DFT results

compound & symmetry & system & functional & remark & result & observed \\
\hline
wurtzite GaP & P63mc & - & HSE06 & - & shear modulus (Hill average) 57.09 GPa; Young's modulus (Hill average) 141.1 GPa; elastic constant C11 172.7 GPa; elastic constant C12 55.27 GPa; elastic constant C13 36.90 GPa; elastic constant C33 196.8 GPa & GaP (F-43m): shear modulus = 56.5 GPa, Young's modulus = 140 GPa \\
Y2AuPb & P21/m & - & SCAN & - & calculated band gap 0.00 eV & - \\
SrCaPt4Sb4 & P4mm & periodic 1/1 multilayer & PET-MAD-S 1.6 (machine-learned potential) & - & volume 23.0 Å³/atom & - \\
Ba2CuAgSb2 & P-6m2 & periodic 1/1 multilayer & PET-OMat-S (machine-learned potential) & - & shear modulus (Hill average) 25.44 GPa; Young's modulus (Hill average) 63.31 GPa; highest zone-centre vibration of the computed cell 156.0 cm⁻¹; Poisson's ratio (Hill average) 0.244; longitudinal speed of sound in a polycrystal 3.501 km/s; transverse speed of sound in a polycrystal 2.037 km/s & - \\
TiNiSi-type MnCoGe & - & - & PBEsol & - & formation energy -0.22 eV/atom & - \\
PdTeSe & P3m1 & periodic 3/3 multilayer & mBEEF & - & density of states within about 0.4 eV of the Fermi level 0.455 states/eV per atom & - \\
LaAlTeSe & Pm & 3 + 3 superlattice & PBEsol & - & formation energy -1.20 eV/atom & - \\
HfCoB3 & Cmcm & - & PBEsol & - & density of states within about 0.4 eV of the Fermi level 0.245 states/eV per atom & - \\
CsZnAs & P63/mmc & - & r2SCAN & doubtful & electron effective mass 0.09 m_e & - \\
SrCuP & P-6m2 & - & r2SCAN & - & volume 20.8 Å³/atom & - \\
Sn2Ge2SeSTe2 & Pm & 1 + 1 superlattice & HSE06 & - & calculated band gap 0.58 eV & - \\
BaSrC4 & Cm & periodic 1/1 multilayer & r2SCAN & - & formation energy -0.18 eV/atom & - \\
ZrSnS2Te2 & Cc & - & SevenNet-l3i5 (machine-learned potential) & doubtful: it relaxed to a cell whose proportions differ from the given one's by over 8% & shear modulus (Hill average) 5.94 GPa; Young's modulus (Hill average) 15.01 GPa; highest zone-centre vibration of the computed cell 296.3 cm⁻¹; Poisson's ratio (Hill average) 0.264; longitudinal speed of sound in a polycrystal 2.011 km/s; transverse speed of sound in a polycrystal 1.139 km/s & - \\
GeIBr & P-3m1 & periodic 2/2 multilayer & HSE06 & - & calculated band gap 2.84 eV & - \\
CuNi & P-6m2 & 1 + 1 superlattice & PBEsol & - & calculated band gap 0.00 eV & - \\
Al2SSe2 & I41md & - & PBEsol & - & onset of strong absorption (10 per μm) 3.800 eV; reflectance at 589 nm 18.81 %; refractive index at 589 nm 2.532; extinction coefficient at 589 nm 0.000; refractive index at 193 nm 2.086; extinction coefficient at 193 nm 2.304 & - \\
NbGeO4 & P-421m & periodic 2/2 multilayer & LDA (VWN) & - & density of states within about 0.4 eV of the Fermi level 0.304 states/eV per atom & - \\
Au4AgIn & Cmmm & - & LDA & - & density of states within about 0.4 eV of the Fermi level 0.301 states/eV per atom & - \\
Pt2Pd2Ni2AlGa & Pmmm & periodic 1/1 multilayer & OFR2 & - & magnetic moment 0.17 μB/atom & - \\
Hf3Pt2Ni & P21/m & - & r2SCAN & - & formation energy -0.96 eV/atom & - \\
LaAsTe & Pnma & - & r2SCAN & - & volume 29.2 Å³/atom & volume = 28.05 Å³/atom (153 K, diffraction) \\
Mn & Im-3m & - & M06-SX & - & calculated band gap 0.00 eV & Mn (phase not stated): band gap = 0 eV (a metal, no gap) \\
Ag2ZnCdInGa & Pm & periodic 1/1 multilayer & PBEsol & - & density of states within about 0.4 eV of the Fermi level 0.313 states/eV per atom & - \\
Co2Ni2In2BiSb & Pm & 1 + 1 superlattice & PET-OMat-S (machine-learned potential) & - & elastic Debye temperature 257.6 K & - \\
ramsdellite TiO2 & Pnma & - & rigid-ion Morse (force field) & - & volume 11.4 Å³/atom & volume = 11.43 Å³/atom (diffraction) \\
Mg2Cd4AlGa & C2/m & 2 + 2 superlattice & SG4 & doubtful: the cells may differ in a second way, such as a distortion that only some of them made, so their differences needn't come from the stated change & density of states within about 0.4 eV of the Fermi level 0.295 states/eV per atom & - \\
Y2Ag2SiGe & P-3m1 & periodic 2/2 multilayer & r2SCAN & - & volume 21.0 Å³/atom & - \\
KAuAl2O4 & P-3m1 & periodic 2/2 multilayer & r2SCAN & - & volume 11.0 Å³/atom & - \\
K2AlRhSeS3 & Cm & periodic 2/2 multilayer & HSE06 & - & formation energy -1.11 eV/atom & - \\
Pt2Co3Cu3 & R-3m & periodic 2/2 multilayer & PBEsol+DMFT & - & calculated band gap 0.00 eV & - \\
V2Ru4ZnSi & P4/mmm & 1 + 1 superlattice & r2SCAN & - & formation energy -0.55 eV/atom & - \\
NaSrSb & F-43m & - & PBEsol & - & formation energy -0.77 eV/atom & - \\